Calculated properties

Within DFT-PBEsol, CaGeZn (P63/mmc) is found to have an average volume per atom of 21.0 Å^3/atom.
Neutral O_i in Cu3O12Ti4 (Im-3) (38-atom host supercell) was studied in DFT-r2SCAN, where its DOS within ~0.4 eV of E_F equals 0.302 states/eV per atom.
Within DFT-PBEsol, Cu3Nb2O8 (P-1) (remark: not the ground state; doubtful: the moment doesn't fit the electron count, so bands are partly filled on this k-mesh) is found to have a DOS within ~0.4 eV of E_F of 0.295 states/eV per atom, a spin polarisation of the electronic states near the Fermi level of -8.53 % and a largest on-site spin moment of 0.541 μB. Measurements on it find an ordered moment of 0.89 μB (for Cu, the larger of two copper sites' moments, at 1.6 K, by neutron diffraction, on a powder).
Neutral Rh_Pt in Al2PtRh (Cmmm) (32-atom host supercell) was studied in SCAN+rVV10, where its DOS within ~0.4 eV of E_F equals 0.279 states/eV per atom.